Calculated properties

(010) Bi2AgS3F surface (space group P21/m), t_film = 7.9 Å by HSEsol+SOC → ionization energy 5.83 eV
9M-barium iridium trioxide, substitutional Sn on the Ir site (site 2 of 4), 1 out of 6 by r2SCAN meta-GGA → lattice constant a 10.08 angstrom, unit cell dimension b 5.789 angstrom, unit-cell parameter c 15.18 angstrom, mean dopant-site bond length (CN = 6) 2.078 angstrom, change in average atomic volume 1.703 %
Cd5B3O9F (space group Cm), neutral Cd vacancy (next to 6 O), vs. pure elements, 36 atoms/cell by HSE06 hybrid DFT (remark: doubtful: it includes the strain energy of another functional's geometry) → E_form 5.96 eV
(11-20) Bi2Sn2Cu3Au surface (space group P3m1), t_film = 6.4 Å by EV93 → vacuum work function 3.73 eV
(110) AgScCs2F6 surface (space group Fm-3m), t_film = 6.3 Å by r2SCAN+rVV10 → theoretical E_g (direct) 3.845 eV
Cr3Zn2O8 (space group C2/m), substitutional Al on the Zn site, 1 out of 4 by HISS → total spin magnetic moment of the cell 13 Bohr magnetons, max. atomic spin moment m_s 2.287 Bohr magnetons
BaRuO4 (space group I41/a) by DFT (PBEsol) (remark: not the ground state) → net magnetization 0.33 μB per atom
Pd5Pt4Ge4 (space group P-1) by r2SCAN meta-GGA → DOS near E_F (about ±0.4 eV) 0.321 states/eV per atom
NiRb2S2 (space group Immm) by DFT (PBEsol) → bulk modulus B 38 GPa
Mn2InBiO6 (space group R3), substitutional Co on the Mn site (site 1 of 2), 1 out of 8 by DFT-LDA → total spin magnetic moment of the cell 28 Bohr magnetons, max. atomic spin moment m_s 4.098 Bohr magnetons
(11-20) Ga2In2BAs5 surface (space group R3m), t_film = 4.0 Å by r2SCAN+D3(BJ) → theoretical E_g (direct) 1.840 eV
Ni5Ti3 (space group Amm2) by RPA@PBEsol (remark: doubtful: it includes the strain energy of another functional's geometry) → ΔH_f -0.31 eV atom⁻¹
antiperovskite tetramanganese nitride (space group Pm-3m) by HSE06 hybrid DFT → net magnetization 3.00 μB per atom; vs observed: saturation moment per atom 0.192 μB (0 K)
Al2SrTe4, (100)-cut slab, ~12 Å thick, indexed on the ordered crystal's axes, outermost Te replaced by S by DFT (PBEsol) → average distance from each atom to its closest neighbor 2.609 angstrom, vertical distance between the top and bottom atoms 10.39 angstrom, d_NN between a substituted site and the rest of the film 2.277 angstrom
La4Mg5Ca (space group P4/mmm) by r2SCAN+D3(BJ) → DOS near E_F (about ±0.2 eV) 0.918 states/eV per atom
manganese disulphide (MnS2) (space group P-3m1) by HSE03 → theoretical band gap 0.00 eV; vs observed: MnS2 (Pa-3): band gap 2.0 eV (approximate value quoted from Zhou et al.)
SnAg2BaSe3Te (space group P1), substitutional In on the Sn site, 1 out of 4 by TM (remark: doubtful: it includes the strain energy of another functional's geometry) → substitutional energy -0.16 eV
Ca2Pd2Ge (space group C2/c), (100) surface, 9.4 Å film by r2SCAN+SOC → DOS near E_F (about ±0.2 eV) 0.426 states/eV per atom
TiZrBa2O6 (space group Fm-3m), neutral Ba on the Ti site, vs. pure elements, 40 atoms/cell by SevenNet-0+D3(BJ) (machine-learned potential) → E_form 9.67 eV
Pt2SnVSe8 (space group C2/m), 2D sheet, 1L by BEEF-vdW (remark: doubtful: it includes the strain energy of another functional's geometry) → ΔH_f -0.31 eV atom⁻¹
ReRa2AgS6 (space group Fm-3m) by r2SCAN meta-GGA → DOS near E_F (about ±0.4 eV) 0.728 states/eV per atom
ZrSe2I2 (space group C2/m), 2D sheet, layer count 4 by HSE06+D3 → theoretical E_g (direct) 2.055 eV
IrF4 (space group Fdd2), (100) surface, 9.4 Å film by r2SCAN meta-GGA → electron affinity χ 7.06 eV
VHfBr6 (space group P-31m), substitutional S on the Br site, 1 out of 18 by HSE06+D3(BJ) (remark: doubtful) → theoretical largest energy gap near the Fermi level 2.041 eV